Computed values

Tl2NaCsCl6 (space group R3, no. 146) was studied in r2SCAN+rVV10, where its V/N equals 28.8 Å³/atom. LiZnSb (space group F-43m) was studied in HSE06, where its computed smallest direct band-gap energy Eg,dir equals 1.52 eV and its mass per unit volume equals 5.22 g cm⁻³. Experimentally, LiZnSb (GaGeLi type, P63mc) has a density of 5.222 g/cm³. Within r2SCAN+rVV10, ordered In0.5Ga0.5Cl3 (space group P312, no. 149) is found to have a formation enthalpy of -1.41 eV per atom. Within r2SCAN+rVV10, SnCsIBr2 (space group P4/mbm, no. 127) is found to have a larger of the average electron and hole effective masses of 0.13 mₑ. LaBa2Cl7 (space group C2/c, no. 15) was studied in HSE06, where its computed smallest direct band-gap energy Eg,dir equals 5.70 eV. Within r2SCAN, CsBa2Nb3O10 (space group P4/mmm) is found to have a V/N of 15.6 Å³/atom. Measurements on it find a volume of 15.40 Å³/atom (diffraction). Within r2SCAN, In2Au2La (space group P4/nmm, no. 129) is found to have a mass per unit volume of 10.45 g cm⁻³, an atomisation energy per atom of 3.79 eV per atom and an electronic DOS g(EF) of 0.551 per eV per atom. Hf4CN3 (space group I4/mmm, no. 139) (wavelength: 800, thickness: 10) was studied in PBEsol, where its polarization-dependent reflectance difference (800 nm) equals 4 points.